Formula; Symmetry; Case; Method; Remark; Volume [Å³/atom]; experiment
Mn4Co2PdNi; Amm2; -; GGA-PBEsol; doubtful: the cells may differ in a second way, such as a distortion that only some of them made, so their differences needn't come from the stated change; 12.3; -
TaVW2C3; R3m; -; PET-OMat-S (machine-learned potential); -; 11.3; -
21H-SiC; P3m1; -3% biaxial strain in the (0001) plane; r²SCAN; -; 9.8; unstrained SiC (24-layer polytype, R3m): volume 10.37 Å³/atom (diffraction)
vacancy-ordered double perovskite K2SnCl6; Fm-3m; -; PET-MAD-S 1.6 (machine-learned potential); -; 27.8; volume 27.45 Å³/atom (diffraction)
Cd6S5Se; R3m; at 1 GPa; Stillinger-Weber (force field); -; 24.9; -
InGa3AlSb5; Cm; +1.5% uniaxial strain along [1-100]; DFT-LDA; -; 29.6; -
Zn5Cu; P4/mmm; -; GGA-PBEsol; -; 13.5; -
WCoPt6; Fmmm; -; EAM (force field); -; 14.8; -